{"compound": "EuCrO3", "system": "(001) film, about 8 Å thick, with Se for the outermost O", "method": "r²SCAN", "magnetic moment [μB per atom]": 1.80}
{"compound": "SrPt3Si2", "space_group": "P63/mmc", "system": "(10-10) surface, 3.6 Å film", "method": "SevenNet-0 (machine-learned potential)", "surface energy [J/m²]": 1.29}
{"compound": "TaHfN2(10-10) surface", "space_group": "#164", "system": "7.7-Å-thick slab", "method": "HSE", "remark": "doubtful: it includes the strain energy of another functional's geometry", "surface energy [J/m²]": 1.77}
{"compound": "Fe4HfGe2", "space_group": "#136", "system": "neutral Hf-on-Fe antisite (Hf_{Fe}), supercell of 28 atoms", "method": "r²SCAN", "mean outward shift of the defect site's first shell of neighbours [Å]": 0.115, "largest shift of a host atom [Å]": 0.397}
{"compound": "ordered HgSe0.5Te0.5(100) surface", "space_group": "#31", "system": "6.7-Å-thick slab", "method": "mBEEF", "electron affinity [eV]": 4.57}
{"compound": "ordered Ba0.5Ca0.5Au5", "space_group": "#47", "method": "HSE", "density of states within about 0.4 eV of the Fermi level [states/eV per atom]": 0.305}
{"compound": "Au6SrGe(11-20) surface", "space_group": "#166", "system": "10.3-Å-thick slab", "method": "r²SCAN", "density of states within about 0.2 eV of the Fermi level [states/eV per atom]": 0.286}
{"compound": "Rh6MnCr", "space_group": "#123", "method": "GGA-PBEsol", "density of states within about 0.4 eV of the Fermi level [states/eV per atom]": 0.982, "spin polarisation near the Fermi level [%]": 31.38, "largest spin moment on one atom [μB]": 2.959}
{"compound": "TaMo3", "space_group": "Immm", "method": "r²SCAN", "lattice constant a [Å]": 4.503, "lattice constant b [Å]": 4.497, "lattice constant c [Å]": 6.368, "density [g/cm³]": 12.07, "mean distance to the nearest neighbour [Å]": 2.755, "mean distance from Ta to its 8 nearest neighbours [Å]": 2.756}
{"compound": "In5Te2Se2S", "space_group": "#160", "method": "r²SCAN+D4+SOC", "density of states within about 0.4 eV of the Fermi level [states/eV per atom]": 0.370}
{"compound": "Al3Zn3Zr2", "space_group": "#47", "system": "neutral Zn-on-Zr antisite (Zn_{Zr}), supercell of 32 atoms", "method": "BEEF-vdW", "density of states within about 0.4 eV of the Fermi level [states/eV per atom]": 0.348}
{"compound": "ordered InAs0.4Sb0.6", "space_group": "#8", "system": "Si-on-Sb substitution (Si_{Sb}) (site 2 of 3), on 1 of 9 sublattice sites", "method": "r²SCAN", "lattice constant a [Å]": 14.87, "lattice constant b [Å]": 4.468, "lattice constant c [Å]": 10.98, "mean distance from the doped site to its 4 nearest neighbours [Å]": 2.592, "change in volume per atom [%]": -2.190}
{"compound": "Al3Rh4Mg", "space_group": "#123", "system": "neutral He interstitial defect (He_{i}), 32-atom cell, chemical potentials of the pure elements", "method": "LDA", "remark": "doubtful: it includes the strain energy of another functional's geometry", "formation energy [eV]": 4.49}
{"compound": "Ni6Pt2FeMn3", "space_group": "#25", "system": "neutral Mn-on-Pt antisite (Mn_{Pt}) (next to 1 Fe, 3 Mn and 8 Ni), supercell of 24 atoms", "method": "GGA-PBEsol", "mean outward shift of the defect site's first shell of neighbours [Å]": -0.020, "largest shift of a host atom [Å]": 0.053}
{"compound": "BaGe3", "space_group": "#139", "method": "MACE-MPA-0 (machine-learned potential)", "elastic constant C44 [GPa]": 20.86, "Poisson's ratio (Hill average)": 0.294, "longitudinal speed of sound in a polycrystal [km/s]": 3.582, "transverse speed of sound in a polycrystal [km/s]": 1.936, "elastic Debye temperature [K]": 218.8, "measured": "Debye temperature = 266 K (polycrystal, calorimetric, normal-state heat capacity)"}
{"compound": "TiAl2Cl8", "space_group": "C2/c", "method": "r²SCAN+D3(BJ)", "largest spin moment on one atom [μB]": 1.641}